Computed values

- monoclinic GeAs: r2SCAN+rVV10 lattice constant a 15.89 Å, lattice parameter b 3.791 Å, c lattice constant 9.590 Å, ρ 5.213 g/cc, average nearest-neighbour interatomic distance 2.451 Å, angle between the a and c axes of the conventional cell 102.5 °; vs experiment: density 5.37 g/cm³ (SiAs type, directly measured density)
- W₃VS₇Te in P3m1, ferromagnetic: rev-vdW-DF2 lattice constant a 3.208 Å, c lattice constant 25.08 Å, ρ 7.088 g/cc, average nearest-neighbour interatomic distance 2.427 Å
- chalcopyrite ZnSnAs₂, ε_biax = -1.5% in the (001) plane: HSE06 hybrid DFT lattice constant a 5.791 Å, c lattice constant 11.95 Å, ρ 5.534 g/cc, average nearest-neighbour interatomic distance 2.502 Å, minimum first-shell distance around As 2.467 Å, longest As bond length in the first coordination shell 2.606 Å; vs experiment: unstrained ZnSnAs2 (I-42d): a = 5.85, c = 11.7 Å, density 5.53 g/cm³ (298 K, pycnometry)
- C₃H₃N₇O₃ in P1̄, ε_biax = -1.6% in the (100) plane: HSE06+D3 lattice constant a 5.129 Å, lattice parameter b 7.636 Å, c lattice constant 9.257 Å, ρ 1.789 g/cc, average nearest-neighbour interatomic distance 1.191 Å, minimum first-shell distance around H 1.025 Å
- cadmium mercury zinc selenide (CdHgZn₃Se₅) in Imm2, ε_biax = +3% in the (001) plane: r2SCAN meta-GGA lattice constant a 4.246 Å, lattice parameter b 4.247 Å, c lattice constant 28.45 Å, ρ 5.851 g/cc, average nearest-neighbour interatomic distance 2.523 Å, minimum first-shell distance around Cd 2.651 Å
- Bi2RuTiO6 in C2/m, at 8 GPa: r2SCAN meta-GGA lattice constant a 5.820 Å, lattice parameter b 5.388 Å, c lattice constant 7.704 Å, ρ 9.143 g/cc, average nearest-neighbour interatomic distance 2.018 Å, minimum first-shell distance around O 1.898 Å
- Pt₂CoPdNi₄Si₄ in Amm2, ε_biax = +0.5% in the (001) plane: r2SCAN meta-GGA lattice constant a 3.505 Å, lattice parameter b 7.025 Å, c lattice constant 11.97 Å, ρ 10.17 g/cc, average nearest-neighbour interatomic distance 2.289 Å, minimum first-shell distance around Pt 2.334 Å
- Co3Ni9O16 in P-4m2: PBE+U lattice constant a 5.841 Å, c lattice constant 8.276 Å
- nickel platinum germanide (Ni₆PtGe₄) in P3m1: r2SCAN meta-GGA lattice constant a 3.931 Å, c lattice constant 10.78 Å, ρ 9.649 g/cc, average nearest-neighbour interatomic distance 2.370 Å, minimum first-shell distance around Ni 2.269 Å, longest Ni bond length in the first coordination shell 3.200 Å
- tantalum selenide (TaSe₂) in R3̄m, ε_biax = -0.8% in the (0001) plane: r2SCAN+D3(BJ) lattice constant a 3.454 Å, c lattice constant 19.28 Å, ρ 8.474 g/cc, average nearest-neighbour interatomic distance 2.587 Å, minimum first-shell distance around Se 2.587 Å, longest Se bond length in the first coordination shell 2.587 Å; vs experiment: unstrained TaSe2 (3R, R-3m): a = 3.428, c = 19.1 Å (phase reported at Ta excess x 0.03-0.25); unstrained TaSe2 (CdCl2 type, R-3m): density 8.593 g/cm³ (powder, X-ray density)
- potassium chromium fluoride (KCrF₆) in R3̄, parallel spins: DFT (PBEsol) lattice constant a 7.406 Å, c lattice constant 7.228 Å, ρ 2.975 g/cc, average nearest-neighbour interatomic distance 1.905 Å
- intermetallic Ru₃AlCo₃ in R3m, [0001] axis strained uniaxially by -3.6%: DFT (PBEsol) (remark: not the ground state) lattice constant a 2.657 Å, c lattice constant 41.41 Å, ρ 9.979 g/cc, average nearest-neighbour interatomic distance 2.469 Å, minimum first-shell distance around Al 2.555 Å, longest Al bond length in the first coordination shell 2.657 Å
- Li3SbS4 in I4/mmm, at 1.5 GPa: r2SCAN meta-GGA lattice constant a 5.179 Å, c lattice constant 10.21 Å, ρ 3.285 g/cc, average nearest-neighbour interatomic distance 2.499 Å, minimum first-shell distance around Li 2.551 Å, longest Li bond length in the first coordination shell 2.703 Å
- calcium europium iron silicide (CaEuFe₄Si₄) in Cmmm, ε_biax = -3% in the (010) plane: DFT (PBEsol) lattice constant a 5.363 Å, lattice parameter b 10.19 Å, c lattice constant 5.360 Å, ρ 5.985 g/cc, average nearest-neighbour interatomic distance 2.404 Å, minimum first-shell distance around Fe 2.260 Å
- intermetallic Ag₁₃In₃ in Amm2, [100] axis strained uniaxially by +1%: r2SCAN meta-GGA lattice constant a 8.487 Å, lattice parameter b 8.260 Å, c lattice constant 8.288 Å, ρ 9.985 g/cc, average nearest-neighbour interatomic distance 2.885 Å, minimum first-shell distance around In 2.869 Å
- intermetallic YZnSn in P6₃/mmc: r2SCAN meta-GGA lattice constant a 4.453 Å, c lattice constant 16.18 Å, ρ 6.526 g/cc, average nearest-neighbour interatomic distance 2.806 Å
- C₈H₁₂Cl₄N₄O₂V₂ in P1̄, at 0.5 gigapascals: r2SCAN+D3(BJ) lattice constant a 6.561 Å, lattice parameter b 7.568 Å, c lattice constant 8.546 Å, ρ 1.862 g/cc, average nearest-neighbour interatomic distance 1.325 Å, minimum first-shell distance around Cl 2.339 Å; vs experiment: C8H12Cl4N4O2V2 (P-1): a = 7.024, b = 8.139, c = 8.712 Å (single crystal, 120 K, single-crystal X-ray diffraction, on the paper's own axes)
- zirconium titanium chromium nitride (Zr₂Ti₂CrN₅) in Cm, parallel spins: DFT (PBEsol) lattice constant a 5.334 Å, lattice parameter b 3.079 Å, c lattice constant 12.42 Å, ρ 6.581 g/cc, average nearest-neighbour interatomic distance 2.141 Å
- tin platinum telluride (SnPt₄Te₁₀) in C2/m, at 3 gigapascals: r2SCAN+D3(BJ) lattice constant a 22.20 Å, lattice parameter b 4.039 Å, c lattice constant 8.756 Å, ρ 9.708 g/cc, average nearest-neighbour interatomic distance 2.703 Å
- intermetallic RhCo₃Ni₂Ga₆ in I4/mmm, ε_biax = -1.5% in the (110) plane: r2SCAN meta-GGA lattice constant a 4.110 Å, c lattice constant 17.20 Å, ρ 9.326 g/cc, average nearest-neighbour interatomic distance 2.498 Å, minimum first-shell distance around Co 2.492 Å, longest Co bond length in the first coordination shell 2.530 Å
- Ca₃Ni₇SiGe in R3m: r2SCAN meta-GGA lattice constant a 5.185 Å, c lattice constant 22.92 Å, ρ 5.899 g/cc, average nearest-neighbour interatomic distance 2.494 Å
- Fe4Co4PtNi in Amm2, at 10 GPa: DFT (PBEsol) lattice constant a 3.484 Å, lattice parameter b 3.521 Å, c lattice constant 17.49 Å, ρ 11.04 g/cc, average nearest-neighbour interatomic distance 2.436 Å, minimum first-shell distance around Fe 2.409 Å
- BaPdPb3 in I4mm: r2SCAN meta-GGA lattice constant a 5.093 Å, c lattice constant 11.59 Å, ρ 9.560 g/cc, average nearest-neighbour interatomic distance 2.943 Å
- La3Ni2N6 in I4/mmm, at 6 GPa: r2SCAN meta-GGA lattice constant a 3.770 Å, c lattice constant 19.93 Å, ρ 7.249 g/cc, average nearest-neighbour interatomic distance 2.042 Å, minimum first-shell distance around La 2.417 Å, longest La bond length in the first coordination shell 2.684 Å
- intermetallic Ag₇Cu₃ in C2/m, at 12 gigapascals: r2SCAN meta-GGA lattice constant a 9.309 Å, lattice parameter b 2.811 Å, c lattice constant 11.04 Å, ρ 10.97 g/cc, average nearest-neighbour interatomic distance 2.610 Å, minimum first-shell distance around Ag 2.548 Å
- TaSSe, 2D form: r2SCAN meta-GGA lattice constant a 3.403 Å, average nearest-neighbour interatomic distance 2.515 Å, vertical distance between the top and bottom atoms 3.206 Å
- intermetallic AgZnBi in C2/m, ε_biax = -1.2% in the (010) plane: r2SCAN meta-GGA lattice constant a 8.015 Å, lattice parameter b 4.637 Å, c lattice constant 8.041 Å, ρ 9.433 g/cc, average nearest-neighbour interatomic distance 2.756 Å, minimum first-shell distance around Bi 2.890 Å
- CO₂ in C2/c: r2SCAN+D3(BJ) lattice constant a 6.101 Å, lattice parameter b 6.120 Å, c lattice constant 5.033 Å, ρ 1.597 g/cc, average nearest-neighbour interatomic distance 1.160 Å, angle between the a and c axes of the conventional cell 103.1 °; vs experiment: CO2 (solid, Pa-3): density 1.56 g/cm³ (solid)
- wadsleyite (Mg2SiO4) in Imma, +1.2% biaxial strain in the (001) plane: r2SCAN meta-GGA lattice constant a 5.763 Å, lattice parameter b 11.56 Å, c lattice constant 8.161 Å, ρ 3.437 g/cc, average nearest-neighbour interatomic distance 1.787 Å, minimum first-shell distance around Si 1.641 Å; vs experiment: Mg2SiO4 (Imma): a = 5.692, b = 11.46, c = 8.253 Å (diffraction, on the paper's own axes); unstrained Mg2SiO4 (wadsleyite, Imma): density 3.47 g/cm³ (up to 3 wt% possible)
- Nb2VN3 in Cm, +2.4% uniaxial strain along [100]: r2SCAN meta-GGA lattice constant a 12.29 Å, lattice parameter b 2.902 Å, c lattice constant 7.391 Å, ρ 7.616 g/cc, average nearest-neighbour interatomic distance 2.129 Å, minimum first-shell distance around N 2.073 Å
- sodium gold cobalt oxide (Na₂AuCoO₄) in Pm, at 8 gigapascals: DFT (PBEsol) lattice constant a 3.122 Å, lattice parameter b 5.604 Å, c lattice constant 5.645 Å, ρ 6.406 g/cc, average nearest-neighbour interatomic distance 1.945 Å, minimum first-shell distance around Au 1.969 Å
- Ta₂HfS₂Se₄ in P3m1, at 4 gigapascals: r2SCAN+D3(BJ) lattice constant a 3.420 Å, c lattice constant 18.65 Å, ρ 8.091 g/cc, average nearest-neighbour interatomic distance 2.558 Å, minimum first-shell distance around Hf 2.516 Å, longest Hf bond length in the first coordination shell 2.520 Å